Computed values

crystal; symmetry; case; method; result; expt.
half-Heusler HfRhBi; -; -; r²SCAN; E_f -0.74 eV per atom; -
Mg8ZnN6; P63/mcm; point defect Ag_Mg; the study of a defect (r²SCAN, against HSE06's band edges); mid-gap defect formation energy in the most favourable chemical-potential limit 3.00 eV; -
Sr3Fe2O4Cl2; I4/mmm; -; r²SCAN; net magnetic moment μ 0.00 μ_B/atom; -
CaMgTi2O6; P42/nmc; -; r²SCAN; "elastic shear modulus 116 GPa; elastic modulus 291 GPa"; -
HfMoGe(101); Pnma; slab: large; RPBE; O adsorption energy (RPBE) -2.46 eV; -
TaNbSe; P4/nmm; -; r²SCAN+D4; bulk modulus 77 GPa; -
eulytine-type Bi4Ge3O12; -; -; r²SCAN with spin-orbit coupling; "VB-edge spin splitting Δ_v from r2SCAN 0.000 meV; CBM spin splitting (r2SCAN) 30 meV; r2SCAN VBM valley splitting 0.000 meV"; -
Pd7Ag6; R-3m; -; r²SCAN; "elastic shear modulus 30 GPa; elastic modulus 83 GPa"; -
LiSn4Se5; I4/m; -; r²SCAN+rVV10; E_f -0.59 eV per atom; -
monoclinic HfO2; P21/c; neutral Hf vacancy; r²SCAN; change in net spin moment caused by a single vacancy 0.00 μB; -
Sc5Se4(110); I4/m; -; r²SCAN; E_vac − E_F 3.02 eV; -
Hf2S(20-21); P63/mmc; -; r²SCAN; γ_surf 1.89 J m-2; -
Sillén-type BaBiO2Br; Cmcm; -; r²SCAN+rVV10; E_f -2.19 eV per atom; -
Sn8Ge15RuO48; P1; -; r²SCAN; net magnetic moment μ 0.03 μ_B/atom; -
Ta5As4; I4/m; (110) surface; r²SCAN; E_vac − E_F 4.02 eV; -
pyrochlore Lu2Mn2O7; -; -; r²SCAN+U; "site magnetic moment (max.) 2.69 μB; saturation magnetic polarisation J_s 0.59 T; energy of the lowest non-ferromagnetic order relative to the ferromagnetic state 5 meV per magnetic atom"; saturation moment per atom = 0.4727 μB (powder, 5 K, magnetization versus field)